DFT results

Formula	Space group	System	Functional	Result	experiment
GeSi7C8	P3m1	-1.5% uniaxial strain along [0001]	DFT-PBE	CBM effective mass 0.35 m0	-
brookite TiO2	-	+1% biaxial strain in the (001) plane	GFN1-xTB (tight binding)	volume 10 Å^3/atom	unstrained TiO2 (Pbca): volume 10.72 Å³/atom (diffraction)
low clinoenstatite MgSiO3	-	-	DFT (r2SCAN)	E_form -3.1 eV/atom	formation enthalpy -1546.8 kJ/mol (clinoenstatite, 298.15 K)
La3Pb	Pm-3m	-	PET-OMat-S (machine-learned potential)	bulk modulus B 40 GPa	-